DFT-PBEsol run on B20 CoSi finished: spin moment of Co = 0.00 μB
DFT-HSE06 run on wolframite TaInO4 in P2/c finished: lattice constant a = 4.837 Å, lattice constant b = 5.798 Å, lattice constant c = 5.163 Å, cell angle β = 91.35 degrees [measured: a = 4.826, b = 5.775, c = 5.155 Å (wolframite, powder XRD, on the paper's own axes)]
HSE06+D3 run on zinc-blende InP in F-43m finished: TO phonon at Γ = 315 cm⁻¹ [measured: zone-centre TO phonon = 307 cm⁻¹ (300 K)]
optB88-vdW run on γ-TiAl in P4/mmm finished: formation energy = -0.42 eV per atom [measured: formation enthalpy = -72.7 kJ/mol]
PBE0 run on orthorhombic NiSi in Pnma finished: formation energy = -0.52 eV per atom [measured: formation enthalpy = -86.3 kJ/mol]
DFT-PBEsol run on perovskite KCuF3 in I4/mcm (remark: in its own antiferromagnetic order) finished: net magnetic moment = 0.00 μB per atom
r2SCAN+D3 run on Hg3AsS4Cl in P63mc finished: calculated band gap = 1.69 eV [measured: band gap = 2.41 eV (optical absorption)]
OFR2 run on Cr3Si in Pm-3n finished: isotropic shear modulus = 169 GPa, isotropic Young's modulus = 418 GPa, isotropic Poisson's ratio = 0.241, elastic constant C11 = 527 GPa, elastic constant C12 = 140 GPa, elastic constant C13 = 140 GPa [measured: shear modulus = 137 GPa, Young's modulus = 342 GPa (single crystal, Voigt-Reuss mean of ultrasonic elastic constants), Poisson's ratio = 0.286, C11 = 415.5 GPa (single crystal, ultrasonic wave speeds), C12 = 98.7 GPa]
optB86b-vdW run on NaCeP2Se6 in P21/c finished: volume = 25.2 Å³ per atom [measured: volume = 25.52 Å³/atom (293 K, diffraction)]
DFT (LDA) run on K2Hg(CN)4 in Fd-3m finished: elastic constant C33 = 27.2 GPa, elastic constant C44 = 1.9 GPa, elastic constant C66 = 1.9 GPa
r2SCAN-L run on CdCs2Ge3Se8 in P212121 finished: lattice constant a = 7.787 Å, lattice constant b = 13.158 Å, lattice constant c = 18.046 Å [measured: a = 7.705, b = 12.682, c = 17.821 Å (293 K, diffraction, on the paper's own axes)]
vdW-DF3-opt2 run on Cs2Cd3Te4 in Ibam finished: formation energy = -0.71 eV per atom